* tetragonal ZrTi<sub>2</sub>In<sub>5</sub> in I4/mmm, No. 139: HSE06 density of states within about 0.2 eV of the Fermi level 0.361 states/eV per atom
* tetragonal SrCo<sub>2</sub>N<sub>2</sub> in I4/mcm, No. 140: PBEsol formation energy -0.45 eV per atom
* rhombohedral Sc<sub>4</sub>Zn<sub>3</sub>Al in R-3m, No. 166: r²SCAN+D3(BJ) density of states within about 0.4 eV of the Fermi level 0.647 states/eV per atom
* cubic Au<sub>3</sub>In in Pm-3m, No. 221, neutral Au<sub>i</sub> center, in the gold-rich limit, using a cell of 32 atoms: r²SCAN+SOC (remark: doubtful) formation energy 1.60 eV
* trigonal magnesium orthosilicate in P-3m1, No. 164, Zn<sub>Si</sub> center, site fraction 1/6: vdW-DF net spin moment of the cell 2 μB, largest spin moment on one atom 0.533 μB
* Hf6Zr2N in Fm-3m: TPSS density of states within about 0.4 eV of the Fermi level 1.068 states/eV per atom
* MnAuO3 in P21/m: r2SCAN (remark: not the ground state) calculated band gap 0.48 eV
* triclinic Y<sub>5</sub>ScAsS<sub>5</sub> in P1, No. 1: PBEsol formation energy -2.04 eV per atom
* Sc8CuC4 in P-1, Mg substituting for Sc (site 1 of 2), 1 in 16: r2SCAN density of states within about 0.4 eV of the Fermi level 0.636 states/eV per atom
* tetragonal CaNbRh in P4/nmm, No. 129, Zr<sub>Ca</sub> center, site fraction 1/8: PBEsol substitution energy 0.59 eV
* wurtzite BeO in P63mc, In substituting for Be, 1 in 18: revTPSS (remark: doubtful: the moment doesn't fit the electron count, so bands are partly filled on this k-mesh) net spin moment of the cell 0.780 μB, largest spin moment on one atom 0.216 μB
* monoclinic cobalt pyrophosphate in C2/m, No. 12, (110)-oriented surface, 10.0 Å slab: HSE12 electron affinity 2.71 eV
* palmierite-type strontium orthovanadate, Ce<sub>V</sub> center, site fraction 1/4: TM (remark: doubtful: the moment doesn't fit the electron count, so bands are partly filled on this k-mesh) calculated widest gap near the Fermi level 1.466 eV, calculated gap between filled and empty levels 0.000 eV; vs measured: undoped Sr3V2O8 (R-3m): band gap = 3.75 eV (powder, UV-vis diffuse reflectance)
* tetragonal BaIrSnGe in P4/nmm, No. 129, (100)-oriented surface, 10.5 Å slab: HSE06 calculated band gap 0.00 eV
* NiAl<sub>2</sub>, (100) film, ~8 Å slab cut parallel to {100} of the tetragonal parent structure, with In occupying the outermost Al sites: r²SCAN+rVV10 (remark: doubtful) density of states within about 0.2 eV of the Fermi level 0.337 states/eV per atom
* YCuBC in P4/nmm: r2SCAN density of states within about 0.2 eV of the Fermi level 0.251 states/eV per atom
* monoclinic Bi<sub>3</sub>Te<sub>2</sub>Se<sub>2</sub> in C2/m, No. 12, (110)-oriented surface, 12.5 Å slab: r2SCAN work function 4.10 eV
* tetragonal V<sub>8</sub>Cr in I4/mmm, No. 139, (101)-oriented surface, 11.1 Å slab: LDA work function 4.08 eV
* monoclinic BaHfP<sub>2</sub> in C2/m, No. 12: r2SCAN density of states within about 0.4 eV of the Fermi level 0.150 states/eV per atom, shear modulus (Hill average) 48.89 GPa, Young's modulus (Hill average) 121.0 GPa, Poisson's ratio (Hill average) 0.238, longitudinal speed of sound in a polycrystal 4.718 km/s, transverse speed of sound in a polycrystal 2.768 km/s
* hexagonal Y<sub>3</sub>PtIn<sub>5</sub> in P-62m, No. 189, (10-10)-oriented surface, 19.2 Å slab: HSE06 calculated band gap 0.00 eV
* orthorhombic Zr<sub>3</sub>Pt<sub>3</sub>Zn<sub>2</sub>Ga in Amm2, No. 38: r2SCAN density 11.18 g/cm³, mean distance to the nearest neighbour 2.679 Å, lattice constant a 3.548 Å, lattice constant b 12.41 Å, lattice constant c 7.143 Å, mean distance from Ga to its 4 nearest neighbours 2.608 Å
* L12 TiPt3 in Pm-3m, Zn substituting for Ti, 1 in 8: r2SCAN (remark: doubtful) density of states within about 0.4 eV of the Fermi level 0.402 states/eV per atom
* Y2PdAg in P4/mmm, (110) surface, 9.9 Å film: HSE06 (remark: doubtful) density of states within about 0.2 eV of the Fermi level 0.524 states/eV per atom
* Sr3NBi in P63/mmc, P substituting for N, 1 in 6: DD-r²SCANH calculated widest gap near the Fermi level 0.998 eV, calculated gap between filled and empty levels 0.998 eV; vs measured: undoped Sr3NBi (Pm-3m): band gap = 0.89 eV (powder, diffuse reflectance)
* triclinic NiCu<sub>6</sub> in P-1, No. 2: HSE06 volume 11.7 Å³ per atom
* MgYPdAg in F-43m, (110) surface, 21.6 Å film: r²SCAN+D3(BJ) work function 3.35 eV
* tetragonal MoCu<sub>5</sub> in P4/mmm, No. 123, (110)-oriented surface, 7.2 Å slab: HSE12s density of states within about 0.2 eV of the Fermi level 0.350 states/eV per atom
* monoclinic SnPt<sub>2</sub>STe<sub>4</sub>Se in Cm, No. 8: HSE06+D3(BJ) (remark: doubtful: it includes the strain energy of another functional's geometry) energy of mixing from SnPt2SSe5 and SnPt2STe5 in the Cm structure 0.943 meV/atom
* Y3CoTe in P21/m, (110) surface, 3.5 Å film: LDA (remark: doubtful: it includes the strain energy of another functional's geometry) surface energy 1.20 J/m²
* NiNbO4 in I41md: LC-ωPBE calculated widest gap near the Fermi level 7.338 eV, calculated gap between filled and empty levels 7.338 eV, largest spin moment on one atom 0.942 μB
* D019 WIr3 in P63/mmc, Sb substituting for W, 16.7% Sb: r2SCAN density of states within about 0.4 eV of the Fermi level 0.521 states/eV per atom
* trigonal BaCu<sub>2</sub>GeS<sub>4</sub> in P3<sub>1</sub>21, No. 152: HSE06 calculated widest gap near the Fermi level 2.449 eV, calculated gap between filled and empty levels 2.449 eV; vs measured: band gap = 2.47 eV (powder)